First-principles data

formula  space group  case  functional  band gap by G0W0 from HSE06 [eV]  least direct gap within one spin by G0W0 from HSE06 [eV]  splitting of the conduction edge between the spins by G0W0 from HSE06 [eV]  splitting of the valence edge between the spins by G0W0 from HSE06 [eV]  lab value
NiAs-type MnO  P63/mmc  start: HSE06  G0W0 from HSE06  3.63  4.13  0.00  0.00  MnO (Fm-3m): band gap = 4.1 eV (powder, O K-edge x-ray emission and absorption)
CuMo$_{2}$F$_{8}$  P2/m  start: HSE06  G0W0 from HSE06  4.68  4.80  1.04  2.73  -
FeV(BO$_{3}$)$_{2}$  R$\bar{3}$  start: HSE06  G0W0 from HSE06  3.12  3.29  1.94  1.58  -
Mn$_{2}$TaMoO$_{6}$  R3  start: HSE06  G0W0 from HSE06  3.49  3.95  0.42  1.07  -